Simulation summary

crystal  symmetry  case  theory  remark  result  experimental value
CaLa2Ru  P4/mmm  -  r²SCAN  -  formation energy per atom -0.1 eV per atom  -
WMoS3Se  Cm  -  r2SCAN+D3(BJ)  -  a-axis lattice constant 12.68 Å; unit-cell parameter b 3.205 Å; length of lattice vector c 5.544 Å; density 6.776 g/cc; ⟨d_NN⟩ 2.418 Å; mean interatomic distance between tungsten and its 6 nearest neighbouring atoms 2.441 Å  -
Ag2Si  P4/nmm  -  LDA+SOC  -  DOS near E_F (about ±0.2 eV) 0.409 states/eV per atom  -
In3GaN2As2  Cmm2  -  r²SCAN  without LO-TO splitting  highest Γ-point phonon frequency 457 1/cm  -
MnGaGe  P4/nmm  -  LDA+SOC  -  net magnetization 0.7 μ_B/atom  saturation moment per atom = 0.5533 μB (4.2 K, saturation magnetization)
WRuNi2  I4/mmm  -  MACE-MPA-0 (machine-learned potential)  without LO-TO splitting  highest Γ-point phonon frequency 213 1/cm  -
Zn2ZrTiN4  P2/m  -  AM05  doubtful: it includes the strain energy of another functional's geometry  formation energy per atom -0.8 eV per atom  -
Mo2RuAl  Immm  -  MACE-MPA-0 (machine-learned potential)  -  bulk modulus 266 GPa  -
AuMnS2  R-3m  -  SevenNet-l3i5 (machine-learned potential)  -  Hill shear modulus 32.10 GPa; Hill-averaged Young's modulus 87.53 GPa; c11 133.4 GPa; c12 81.96 GPa; c13 72.52 GPa; c33 281.6 GPa  -
MgCd2ZnS4  P-42m  -  r²SCAN  -  lowest optical-branch frequency at the BZ center (negative for an imaginary mode) 56.33 1/cm; lattice thermal conductivity (κ_xx + κ_yy + κ_zz)/3 at 300 K 10.50 W/(m K); lattice contribution to the thermal conductivity normal to the c axis at 300 K 11.12 W/(m K); lattice thermal conductivity in the c direction at 300 K 9.250 W/(m K); directionally averaged lattice thermal conductivity at 300 K without isotope scattering 10.94 W/(m K)  -
GePb2Si2C4Sn  P1  -0.5% uniaxial strain along [001]  HSE  -  largest Sn–ligand distance in the first coordination shell 2.262 Å; average lateral strain 0.107 %  -
Lu2CN2O2  P-3m1  -  r²SCAN  -  lowest optical-branch frequency at the BZ center (negative for an imaginary mode) 93.87 1/cm; one-third of the trace of the high-frequency dielectric tensor 3.916; zero-frequency electronic refractive index (directional average) 1.979; birefringence n_∥ − n_⊥ relative to the optic axis 0.297  -
HgZn4STe4  R3m  +0.5% uniaxial strain along [1-100]  GGA-PBEsol  without LO-TO splitting  highest Γ-point phonon frequency 301 1/cm  -
CV2  P-3m1  -2.4% uniaxial strain along [11-20]  PET-MAD-S 1.6 (machine-learned potential)  -  strain energy 8.770 meV/atom; applied uniaxial stress (σ > 0 for tension) -10.79 GPa  -
Ti3Ir2AuGa2Al  Amm2  -  SevenNet-0 (machine-learned potential)  -  formation energy per atom -0.7 eV per atom  -
CaAgCu  P4/nmm  -  GGA-PBEsol  -  bulk modulus 54 GPa  -
In3AlAs4  P-43m  -  r²SCAN  -  density 5.173 g/cc; ⟨d_NN⟩ 2.540 Å; a-axis lattice constant 5.995 Å; average distance from the As site to its 4 nearest neighbors 2.597 Å  -
WReSe3Te  P3m1  -  r2SCAN+D3(BJ)  -  formation energy per atom -0.3 eV per atom  -
MgP4  P2_1/c  at 7.5 GPa  r²SCAN  -  atomic volume 18 Å³ per atom  MgP4 (P21/c) at ambient pressure: volume = 19.46 Å³/atom (diffraction)
HfO2  P-3m1  -  rVV10  without LO-TO splitting  highest Γ-point phonon frequency 542 1/cm  HfO2 (P21/c): highest zone-centre phonon = 773 cm⁻¹ (Raman scattering)
AuCu3Zn4  P4/mmm  -  GGA-PBEsol  -  bulk modulus 138 GPa  -
MoHgInF6  P312  on the lattice of MoZnInF6  r2SCAN+rVV10  -  largest single-site spin moment (m_max) 1.954 μ_B  -
CdCu2ZnO4  P-42m  -  PBEsol+DMFT  -  calculated energy gap 2.4 eV  -
Sc2Nb2SnGe  Imma  -  HISS+SOC  -  calculated energy gap 0.0 eV  -